{"formula": "LaYSc2O6", "sg": "Pmn2_1, no. 31", "xc": "PBE", "volume [Å³/atom]": 13.0}
{"formula": "zirconium monoboride (ZrB)", "sg": "Pmmm, no. 47", "xc": "PBE", "volume [Å³/atom]": 13.5}
{"formula": "Li11Pd2Pt3", "sg": "Pm-3m, no. 221", "xc": "r²SCAN", "volume [Å³/atom]": 13.6}
{"formula": "orthorhombic barium vanadium trisulfide", "xc": "HSE06+D3", "volume [Å³/atom]": 21.5, "lab value": "volume = 21.73 Å³/atom (diffraction)"}
{"formula": "Sr8Fe2Sb2O7", "sg": "R-3m, no. 166", "xc": "r²SCAN", "volume [Å³/atom]": 18.9}
{"formula": "Sr2Fe2O5", "sg": "Cmmm, no. 65", "xc": "r²SCAN+U", "volume [Å³/atom]": 13.0, "lab value": "Sr2Fe2O5 (Ima2): volume = 13.57 Å³/atom (diffraction)"}
{"formula": "KTaTeO6", "sg": "P-4m2, no. 115", "case": "spin polarisation off", "xc": "r²SCANh", "volume [Å³/atom]": 14.9}
{"formula": "Mo3Ir", "sg": "Pm-3n", "xc": "r²SCAN", "volume [Å³/atom]": 15.3}
{"formula": "Li4NiFe3O8", "sg": "P2/m", "xc": "r²SCAN", "volume [Å³/atom]": 8.8}
{"formula": "BeMn2S4", "sg": "Fd-3m, no. 227", "xc": "r²SCAN", "volume [Å³/atom]": 16.9}
{"formula": "LiCa2Ga", "sg": "Amm2, no. 38", "xc": "r²SCAN", "volume [Å³/atom]": 27.9}
{"formula": "yttrium pentaphosphide (YP5)", "sg": "P2_1/m, no. 11", "xc": "r²SCAN", "volume [Å³/atom]": 20.5}
{"formula": "CdTe2", "sg": "P-42_1m, no. 113", "xc": "r²SCAN+rVV10", "volume [Å³/atom]": 33.2}
{"formula": "CsLiTe", "sg": "Cmce, no. 64", "xc": "r²SCAN", "volume [Å³/atom]": 39.2}
{"formula": "Nb2I7", "sg": "C2, no. 5", "xc": "r²SCAN+rVV10", "volume [Å³/atom]": 36.3}
{"formula": "Zn5Te4S", "sg": "R3m, no. 160", "xc": "r²SCAN", "volume [Å³/atom]": 26.7}
{"formula": "NaPdCrF6", "sg": "R3, no. 146", "xc": "r²SCAN+rVV10", "volume [Å³/atom]": 13.2}
{"formula": "Li2MnAgP2", "sg": "P4/nmm, no. 129", "xc": "r²SCAN", "volume [Å³/atom]": 17.0}
{"formula": "Rb2CrCl4F2", "sg": "I4/mmm", "xc": "r²SCAN+rVV10", "volume [Å³/atom]": 24.1}
{"formula": "Ba2Mg17", "sg": "R-3m, no. 166", "xc": "PBE", "volume [Å³/atom]": 26.8}
{"formula": "AgInTe2", "sg": "I-42d", "xc": "HSE06", "volume [Å³/atom]": 34.2, "lab value": "volume = 33.02 Å³/atom (diffraction)"}
{"formula": "Ac2O2Se", "sg": "I4/mmm, no. 139", "xc": "PBE", "volume [Å³/atom]": 23.0}
{"formula": "lithium hydride (LiH)", "sg": "I-43d, no. 220", "xc": "PBE", "volume [Å³/atom]": 9.7, "lab value": "LiH (Fm-3m): volume = 8.16 Å³/atom (diffraction)"}
{"formula": "Li5TlS4", "sg": "P-3m1, no. 164", "xc": "r²SCAN+rVV10", "volume [Å³/atom]": 18.4}
{"formula": "LiMn2FeO4", "sg": "I-42m, no. 121", "xc": "r²SCAN+U", "volume [Å³/atom]": 12.2}
{"formula": "Ca6Rh", "sg": "C2/m, no. 12", "xc": "r²SCAN+rVV10", "volume [Å³/atom]": 37.3}
{"formula": "Co2MnO4", "sg": "Imma", "xc": "r²SCAN+U+rVV10", "volume [Å³/atom]": 10.0}
{"formula": "UGa2Al", "sg": "P4/mmm, no. 123", "xc": "r²SCAN", "volume [Å³/atom]": 19.3}
{"formula": "tetragonal CsAuI3 perovskite", "sg": "I4/mmm", "xc": "r²SCAN+rVV10", "volume [Å³/atom]": 40.5, "lab value": "volume = 41.49 Å³/atom (297 K, diffraction)"}
{"formula": "Ca4YAs3", "sg": "I4/mcm, no. 140", "xc": "PBE", "volume [Å³/atom]": 26.6}
{"formula": "KCr2F5", "sg": "P21/m", "xc": "r²SCAN+U+rVV10", "volume [Å³/atom]": 14.5}
{"formula": "BaSn2", "sg": "I4_1/amd, no. 141", "xc": "LDA", "volume [Å³/atom]": 33.7, "lab value": "BaSn2 (P-3m1): volume = 34.65 Å³/atom (293 K, diffraction)"}